Relaxed structures from a DFT study of Rh on Al's site in LaAlO3 (R-3c)

They can include metastable forms and reference structures, such as a clean host or a free molecule. Learned potentials proposed many of the starting structures, and made any amorphous part.

A periodic cell (Al15La16O48Rh, charge +3, net moment 3 μB), relaxed in HSE06:
80
Lattice="-5.3688 3.0997 8.7405 -5.3688 -3.0997 -8.7405 0 -6.1993 8.7405" pbc="T T T"
La -5.38 -3.112 -5.38
Al -5.368 -6.197 -4.368
Al -8.039 -1.569 -4.366
O -5.32 -4.592 -3.35
O -4.099 -2.187 -3.278
O -6.782 -2.34 -3.189
Al -5.366 -3.097 -2.186
O -3.943 -3.875 -1.19
La -5.387 -6.113 -1.143
O -6.633 -3.991 -1.077
La -7.997 -1.638 -1.1
La -2.736 -1.584 -1.107
O -5.415 -1.605 -1.008
Rh -5.366 -9.295 -0.001
Al -8.052 -4.649 0.005
Al -2.681 -4.646 0.007
Al -5.339 -0.037 0.02
O -5.324 -7.66 0.926
O -8.046 -3.026 1.001
O -2.628 -3.001 0.981
O -4.119 -5.279 1.097
La -5.36 -3.109 1.107
O -6.836 -0.618 1.054
O -1.526 -0.536 1.064
O -6.794 -5.425 1.207
O -4.151 -0.794 1.235
O -9.553 -0.792 1.308
Al -5.373 -6.154 2.217
Al -8.018 -1.563 2.21
Al -2.714 -1.564 2.213
O -6.585 -2.326 3.14
O -3.957 -6.996 3.157
O -1.224 -2.284 3.15
O -6.625 -7.141 3.252
La -8.025 -4.617 3.271
La -2.68 -4.639 3.275
O -9.271 -2.483 3.321
O -3.918 -2.505 3.301
La -5.371 -0.02 3.285
O -5.414 -4.728 3.407
O -8.065 -0.081 3.393
O -2.754 -0.082 3.394
Al -5.37 -3.094 4.372
Al -8.043 1.548 4.369
O -2.658 -6.109 5.338
O -5.318 -1.457 5.333
La -5.303 -6.198 5.422
O -7.922 -6.115 5.408
O -6.827 -3.674 5.447
O -1.463 -3.708 5.427
La -2.691 -1.558 5.447
La -8.054 -1.522 5.456
O -4.109 0.967 5.504
O -9.517 -3.919 5.591
O -4.153 -3.872 5.601
O -6.781 0.813 5.599
Al -8.057 -4.587 6.52
Al -2.716 -4.629 6.531
Al -5.365 -0.03 6.52
O -1.185 -5.398 7.437
O -6.607 -5.398 7.518
O -3.948 -0.776 7.537
La -5.341 -3.036 7.62
O -6.621 -0.918 7.64
O -9.209 -5.66 7.677
O -3.905 -5.592 7.672
O -8.094 -3.207 7.775
O -2.698 -3.182 7.756
O -5.42 1.465 7.823
O -5.372 -4.578 9.681
O -4.112 -2.209 9.822
La -8.014 -4.622 9.885
La -2.746 -4.589 9.852
O -6.798 -2.315 9.941
La -5.372 -0.068 9.899
Al -5.383 -3.08 10.924
O -3.945 -3.851 11.937
O -6.621 -4.021 12.008
O -5.412 -1.606 12.1
La -5.389 -3.096 14.121

A periodic cell (Al15La16O48Rh, charge -2), relaxed in HSE06:
80
Lattice="-5.3688 3.0997 8.7405 -5.3688 -3.0997 -8.7405 0 -6.1993 8.7405" pbc="T T T"
La -5.39 -3.09 -5.603
O -5.19 -4.656 -3.275
O -6.724 -2.45 -3.346
O -4.035 -2.203 -3.203
Al -5.367 -3.107 -2.196
O -6.677 -4.017 -1.155
La -5.382 -6.227 -1.069
O -5.571 -1.562 -1.097
La -2.691 -1.543 -1.058
O -3.99 -3.747 -1.046
La -8.075 -1.555 -1.043
Al -5.37 -0.007 -0.004
O -6.747 -5.629 0.976
O -2.435 -3.068 1.027
La -5.355 -3.111 1.08
O -9.331 -1.206 1.117
O -4.154 -0.958 1.091
O -6.77 -0.624 1.112
O -4.96 -7.561 1.234
O -4.046 -5.155 1.22
O -7.745 -3.199 1.17
O -1.611 -0.546 1.301
Al -5.361 -6.137 2.229
Al -8 -1.604 2.228
Al -2.739 -1.577 2.227
O -6.698 -7.182 3.16
O -3.957 -2.576 3.216
O -8.315 0.028 3.227
La -8.113 -4.692 3.272
La -2.636 -4.673 3.283
O -5.687 -4.639 3.277
O -9.279 -2.523 3.32
O -1.257 -2.18 3.285
O -6.611 -2.105 3.346
La -5.383 0.043 3.256
O -2.986 -0.066 3.401
O -3.996 -6.727 3.458
Al -5.37 -3.107 4.366
Al -8.054 1.543 4.368
Al -2.685 1.543 4.365
O -7.753 -6.145 5.327
O -6.742 0.517 5.281
O -4.129 -4.11 5.384
O -9.485 -4.035 5.448
O -1.462 -3.69 5.413
La -8.103 -1.541 5.447
La -5.358 -6.257 5.476
O -2.421 -6.241 5.513
O -6.784 -3.637 5.517
O -5.054 -1.573 5.453
La -2.629 -1.521 5.457
O -4.043 0.971 5.575
Al -8 -4.638 6.504
Al -2.742 -4.609 6.505
Al -5.38 -0.077 6.504
O -9.121 -5.679 7.423
O -6.698 -1.067 7.508
O -5.784 1.33 7.519
O -3.971 -5.59 7.62
O -6.584 -5.257 7.641
O -1.417 -4.989 7.626
O -3.002 -3.009 7.557
O -8.309 -3.153 7.706
La -5.387 -3.104 7.654
O -3.995 -0.586 7.756
Al -8.055 -1.56 8.736
Al -2.688 -1.557 8.736
La -8.054 -4.675 9.79
O -5.168 -4.653 9.831
La -2.661 -4.662 9.775
O -6.753 -2.47 9.778
La -5.361 0.022 9.799
O -4.065 -2.196 9.887
Al -5.374 -3.107 10.928
O -6.706 -4.012 11.937
O -5.552 -1.559 12.009
O -4.018 -3.763 12.08
Al -5.371 -0.008 13.106
La -5.348 -3.124 14.332
Rh -5.372 -3.103 17.464

A periodic cell (Al15La16O48Rh, charge +3, net moment 3 μB), relaxed in DD-RSH-CAM with forces of up to 0.11 eV/Å left:
80
Lattice="-5.3688 3.0997 8.7405 -5.3688 -3.0997 -8.7405 0 -6.1993 8.7405" pbc="T T T"
La -5.381 -3.089 -5.345
Al -5.368 -6.196 -4.369
O -5.34 -4.587 -3.354
O -4.097 -2.196 -3.275
O -6.766 -2.313 -3.196
Al -5.363 -3.096 -2.183
La -5.365 -6.085 -1.152
O -3.952 -3.89 -1.194
O -6.645 -3.97 -1.088
La -7.955 -1.624 -1.126
La -2.767 -1.592 -1.128
O -5.381 -1.621 -0.99
Rh -5.368 -9.296 0.001
Al -8.052 -4.646 0.001
Al -2.683 -4.647 0.001
O -5.324 -7.644 0.887
O -8.074 -2.999 0.981
O -2.623 -2.983 0.965
O -4.104 -5.267 1.114
La -5.362 -3.101 1.105
O -6.833 -0.63 1.071
O -1.45 -0.52 1.073
O -6.778 -5.39 1.21
O -4.12 -0.77 1.22
O -9.552 -0.721 1.262
Al -5.369 -6.139 2.231
Al -7.999 -1.578 2.227
Al -2.732 -1.579 2.228
O -3.96 -7.015 3.141
O -6.597 -2.354 3.145
O -1.236 -2.292 3.145
O -6.636 -7.134 3.23
La -2.69 -4.656 3.284
La -8.027 -4.633 3.287
O -9.295 -2.458 3.297
O -3.933 -2.504 3.287
La -5.364 -0.006 3.271
O -5.399 -4.737 3.43
O -8.059 -0.088 3.392
O -2.733 -0.087 3.395
Al -8.052 -7.746 4.371
Al -2.683 -7.746 4.372
Al -5.367 -3.097 4.372
O -8.002 -6.107 5.348
O -5.336 -1.455 5.313
O -2.676 -6.105 5.351
O -1.44 -3.735 5.446
La -5.371 -6.187 5.473
O -6.802 -3.689 5.456
La -2.708 -1.561 5.457
La -8.045 -1.537 5.458
O -4.099 0.94 5.513
O -9.499 -3.901 5.599
O -4.138 -3.839 5.598
O -6.775 0.821 5.602
Al -8.003 -4.615 6.515
Al -2.737 -4.615 6.517
Al -5.366 -0.054 6.513
O -1.183 -5.473 7.481
O -6.615 -5.424 7.523
O -3.957 -0.803 7.533
La -5.373 -3.093 7.638
O -6.631 -0.926 7.629
O -9.284 -5.673 7.67
O -3.902 -5.563 7.672
O -8.112 -3.211 7.778
O -2.661 -3.194 7.762
O -5.411 1.451 7.857
Al -5.368 -6.196 8.742
O -5.354 -4.573 9.734
O -4.09 -2.223 9.831
La -7.968 -4.601 9.871
La -2.78 -4.569 9.868
O -6.784 -2.304 9.937
La -5.37 -0.11 9.895
Al -5.373 -3.098 10.926
O -3.97 -3.88 11.939
O -6.639 -3.997 12.018
O -5.396 -1.606 12.097
La -5.354 -3.104 14.088

A periodic cell (Al15La16O48Rh, charge -2), relaxed in DD-RSH-CAM:
80
Lattice="-5.3688 3.0997 8.7405 -5.3688 -3.0997 -8.7405 0 -6.1993 8.7405" pbc="T T T"
La -5.387 -3.05 -5.57
O -5.209 -4.655 -3.28
O -6.746 -2.449 -3.324
O -4.048 -2.203 -3.209
Al -5.361 -3.101 -2.193
La -5.393 -6.191 -1.085
O -6.667 -4.01 -1.147
O -3.988 -3.763 -1.055
La -8.089 -1.574 -1.077
O -5.571 -1.565 -1.091
La -2.644 -1.552 -1.06
Al -5.367 -0.017 0.003
O -6.73 -5.624 0.991
O -2.43 -3.084 1.005
O -9.359 -1.048 1.026
O -7.811 -3.161 1.122
La -5.363 -3.107 1.076
O -4.133 -0.956 1.08
O -6.754 -0.64 1.126
O -4.047 -5.17 1.22
O -1.549 -0.548 1.175
O -4.904 -7.604 1.548
Al -8.04 -1.562 2.185
Al -2.706 -1.555 2.181
Al -5.342 -6.102 2.295
O -6.719 -7.094 3.235
O -9.326 -2.469 3.248
O -3.954 -2.537 3.196
O -8.312 0.055 3.231
La -8.115 -4.67 3.273
O -5.682 -4.587 3.263
La -2.625 -4.636 3.276
O -1.267 -2.171 3.252
O -6.656 -2.113 3.333
La -5.383 0.039 3.255
O -2.927 -0.03 3.342
O -3.964 -6.6 3.592
Al -2.682 -7.728 4.396
Al -5.372 -3.102 4.356
O -6.749 0.521 5.303
O -7.813 -6.151 5.374
O -4.107 -4.095 5.393
O -9.458 -3.997 5.402
O -1.446 -3.691 5.406
La -8.11 -1.554 5.427
O -5.068 -1.579 5.399
La -2.637 -1.533 5.447
La -5.377 -6.239 5.507
O -6.773 -3.671 5.529
O -2.371 -6.255 5.583
O -4.06 0.947 5.561
Al -8.032 -4.641 6.518
Al -2.711 -4.625 6.519
Al -5.396 -0.155 6.493
O -9.215 -5.674 7.404
O -6.732 -1.224 7.436
O -3.971 -5.572 7.632
O -1.363 -4.992 7.646
O -2.943 -3.051 7.576
O -6.62 -5.29 7.657
O -8.356 -3.207 7.733
La -5.365 -3.146 7.657
O -3.959 -0.682 7.687
O -5.796 1.053 7.662
Rh -0.018 -6.111 8.621
Al -8.056 -1.594 8.723
Al -2.685 -1.572 8.723
La -8.085 -4.695 9.801
O -5.17 -4.662 9.839
La -2.657 -4.645 9.802
O -6.749 -2.478 9.779
La -5.351 0.029 9.761
O -4.049 -2.215 9.885
Al -5.382 -3.108 10.924
O -6.702 -4.001 11.957
O -5.535 -1.561 12.013
O -4.02 -3.76 12.075
Al -2.69 -4.64 13.112
Al -5.374 0.01 13.079
La -5.331 -3.124 14.283

A periodic cell (Al15La16O48Rh, charge -2), relaxed in DD-RSH-CAM:
80
Lattice="-5.3688 3.0997 8.7405 -5.3688 -3.0997 -8.7405 0 -6.1993 8.7405" pbc="T T T"
La -5.389 -3.089 -5.599
O -5.188 -4.655 -3.274
O -6.72 -2.451 -3.349
O -4.031 -2.205 -3.2
Al -5.368 -3.107 -2.197
O -6.679 -4.016 -1.158
La -5.384 -6.227 -1.07
O -5.572 -1.563 -1.098
La -2.694 -1.545 -1.062
O -3.993 -3.746 -1.044
La -8.076 -1.554 -1.042
Al -5.37 -0.007 -0.004
O -6.746 -5.624 0.974
O -2.438 -3.071 1.029
La -5.355 -3.111 1.079
O -9.318 -1.201 1.117
O -4.148 -0.954 1.083
O -6.761 -0.627 1.118
O -4.963 -7.554 1.237
O -4.042 -5.158 1.219
O -7.747 -3.201 1.168
O -1.605 -0.558 1.315
Al -5.359 -6.138 2.228
Al -8.002 -1.605 2.228
Al -2.74 -1.575 2.228
O -6.702 -7.182 3.157
O -3.966 -2.566 3.212
O -8.311 0.026 3.232
La -8.111 -4.691 3.273
La -2.636 -4.672 3.284
O -5.677 -4.642 3.276
O -9.289 -2.519 3.314
O -1.266 -2.187 3.297
La -5.386 0.042 3.255
O -6.62 -2.115 3.35
O -2.987 -0.064 3.404
O -3.997 -6.732 3.459
Al -5.37 -3.108 4.367
Al -8.054 1.544 4.367
Al -2.685 1.544 4.365
O -7.751 -6.148 5.325
O -6.742 0.522 5.278
O -4.119 -4.101 5.382
O -9.476 -4.03 5.437
O -1.451 -3.695 5.421
La -8.104 -1.543 5.448
La -5.355 -6.255 5.475
O -2.424 -6.24 5.509
O -6.776 -3.647 5.522
O -5.064 -1.57 5.453
La -2.63 -1.524 5.459
O -4.039 0.97 5.576
Al -8.001 -4.641 6.504
Al -2.739 -4.608 6.506
Al -5.382 -0.076 6.503
O -9.128 -5.67 7.409
O -6.703 -1.063 7.51
O -5.78 1.327 7.513
O -3.98 -5.587 7.614
O -6.589 -5.261 7.648
O -1.429 -4.996 7.629
O -3 -3.007 7.56
O -8.307 -3.15 7.705
La -5.388 -3.102 7.655
O -3.997 -0.589 7.757
Al -8.055 -1.56 8.736
Al -2.689 -1.556 8.735
La -8.05 -4.673 9.794
O -5.167 -4.652 9.832
La -2.662 -4.665 9.775
O -6.75 -2.47 9.777
La -5.361 0.026 9.794
O -4.064 -2.196 9.89
Al -5.374 -3.106 10.928
O -6.708 -4.01 11.934
O -5.554 -1.559 12.007
O -4.022 -3.762 12.083
Al -5.371 -0.008 13.106
La -5.347 -3.124 14.322
Rh -5.372 -3.103 17.464
